Calculated properties

| crystal | space group | method | volume [Å³/atom] | experiment |
|---|---|---|---|---|
| Mg2TaN3 | C2/c | PET-MAD-S 1.6+D3(BJ) (machine-learned potential) | 12.1 | - |
| Pt$_{4}$ScSr$_{2}$YZn$_{2}$ | C222 | AM05 | 21.5 | - |
| CaHfLa$_{2}$O$_{6}$ | R3 | PBEsol | 14.6 | - |
| HP-Bi$_{2}$O$_{3}$ | P31c | HSE06 | 16.3 | Bi2O3 (P-421c): volume = 16.88 Å³/atom (diffraction) |